First-principles data

PET-OMAD-S (machine-learned potential) predicts that cubic zirconium monophosphide has a B$_0$ of 139 GPa.

PET-OMAD-S (machine-learned potential) predicts that chalcopyrite CdSiAs2 (I-42d) has a B$_0$ of 65 GPa.

Experiment gives Na2O (Fm-3m) a bulk modulus of 55.6 GPa (synchrotron powder X-ray diffraction in a diamond anvil cell). PBE gives Na2O (Fm-3m) a B$_0$ of 46 GPa.

PBEsol gives PtAl (#62) a B$_0$ of 162 GPa.

SevenNet-l3i5 (machine-learned potential) gives Hf2ZrTiN4 (P4mm) a B$_0$ of 260 GPa.

Measurements on CdTe (zincblende, F-43m) find a bulk modulus of 42 GPa (powder, high-pressure XRD). PBEsol predicts that zinc blende cadmium telluride (uniaxially strained by +3% along [001]) has a B$_0$ of 40 GPa.

PBEsol predicts that AlB2-type yttrium diboride has a B$_0$ of 173 GPa.

PBEsol gives rock-salt ScSe (Fm-3m) a B$_0$ of 92 GPa.

PBEsol predicts that OsAl (Pm-3m) has a B$_0$ of 256 GPa.

PET-OMat-S (machine-learned potential) predicts that GaAl$_2$As$_2$Sb (#119) has a B$_0$ of 57 GPa.

Experimentally, unstrained GaSb (F-43m) has a bulk modulus of 57 GPa. PBEsol predicts that zinc blende gallium antimonide (#216) ((110) plane strained biaxially by -0.75%) has a B$_0$ of 55 GPa.

PBEsol gives HfNb$_3$B$_8$ (#191) a B$_0$ of 293 GPa.

PET-OMAD-S (machine-learned potential) gives Cs$_2$PdC$_2$ (#164) a B$_0$ of 32 GPa.

PBEsol predicts that L12 AlCu$_3$ has a B$_0$ of 150 GPa.

PET-OMAD-S (machine-learned potential) gives Al4SbP3 (P-43m) a B$_0$ of 72 GPa.

PBEsol gives NiAgCu$_2$ (#123) a B$_0$ of 166 GPa.

PET-OMAD-S (machine-learned potential) gives Heusler LuPd$_2$Sn a B$_0$ of 120 GPa.

PET-OMAD-S (machine-learned potential) predicts that Ni$_2$TlS$_2$ (#139) has a B$_0$ of 56 GPa.

r²SCAN predicts that Pt$_2$CuAl (#156) has a B$_0$ of 197 GPa.

PBEsol predicts that Al$_4$Sb$_3$P (#215) has a B$_0$ of 60 GPa.

PET-OMAD-S (machine-learned potential) predicts that LiIrGa$_2$ (#225) (under 3 GPa) has a B$_0$ of 142 GPa.

PBEsol predicts that HfOs (Pm-3m) has a B$_0$ of 239 GPa.

PBEsol predicts that osmium dioxide (#136) has a B$_0$ of 314 GPa.

PET-OMAD-S (machine-learned potential) predicts that barium hexafluorotitanate (#166) (cell parameters taken from BaGeF$_6$) has a B$_0$ of 63 GPa.

PET-OMAD-S (machine-learned potential) gives Ir$_3$Pd (#221) a B$_0$ of 329 GPa.

PET-OMAD-S (machine-learned potential) predicts that InAl3Sb2As2 (P-4m2) has a B$_0$ of 54 GPa.

As measured, MgS (Fm-3m) has a bulk modulus of 78.9 GPa (powder, high-pressure equation of state). PBE predicts that rock-salt MgS (Fm-3m) has a B$_0$ of 75 GPa.

Measurements on LiCoO2 (R-3m) find a bulk modulus of 149 GPa. PBEsol gives layered lithium cobaltate a B$_0$ of 160 GPa.

PBEsol gives CsCl-type ruthenium monosilicide a B$_0$ of 276 GPa.

Measurements on CuAlO2 (R-3m) find a bulk modulus of 200 GPa (high-pressure X-ray diffraction). PBEsol gives delafossite CuAlO2 (R-3m) a B$_0$ of 182 GPa.

PBEsol predicts that WIr$_2$Ag (#123) has a B$_0$ of 252 GPa.

Experiment gives CaO (Fm-3m) a bulk modulus of 112.5 GPa (adiabatic). PBEsol gives B1 calcia a B$_0$ of 116 GPa.